Simulation summary

DSH gives rhombohedral Al6WO12 (R-3) (at a pressure of 6 GPa) a theoretical band gap of 5.85 eV. DFT-PBEsol predicts that rhombohedral SmTlSe2 (R-3m) has a theoretical band gap of 0.00 eV. B3LYP gives PbZnO2 (Pnma) (at 8 GPa) a theoretical band gap of 3.08 eV. revM06 gives trigonal MgBeZn4S6 (P3m1) a theoretical band gap of 5.29 eV. HSE12 predicts that beta-Ga2Se3 (Cc) has a theoretical band gap of 2.27 eV. When it is measured, the band gap is 2.04 eV (β, 77 K, indirect, electroabsorption). HISS predicts that tetragonal vanadium diantimonide (VSb2) (I4/mcm) has a theoretical band gap of 0.00 eV. r2SCAN+SOC gives hexagonal AuZn5 (P-62m) a theoretical band gap of 0.00 eV. DFT-r2SCAN predicts that GaAlN2 (I-42d) (+1.6% biaxial strain in the (100) plane) has a theoretical band gap of 3.26 eV. DFT-PBEsol predicts that monoclinic Cd2Sn2As3Sb (C2) has a theoretical band gap of 0.00 eV. DFT-HSE06 gives Au2Cu (I4/mcm) a theoretical band gap of 0.00 eV. DFT-PBEsol gives Na2PbHgCl6 (R3) a theoretical band gap of 2.22 eV. DFT-HSE06 gives tetragonal beryllium sulfide (BeS) (P42/mnm) a theoretical band gap of 4.34 eV. In the lab, BeS (F-43m) shows a band gap of 5.5 eV. DFT-PBEsol gives MgZn3O4 (P-43m) a theoretical band gap of 1.26 eV. When Mg0.25Zn0.75O (alloy, wurtzite, P63mc) is measured, the band gap is 3.8 eV (film, 300 K, optical absorption). OFR2 gives trigonal SrMg2N2 (P-3m1) (+1.5% [1-100] uniaxial strain) a theoretical band gap of 1.98 eV. PBE0 predicts that RbKNaAs (F-43m) has a theoretical band gap of 1.79 eV. DFT-HSE06 gives orthorhombic LaAgSi2 (Cmcm) a theoretical band gap of 0.00 eV.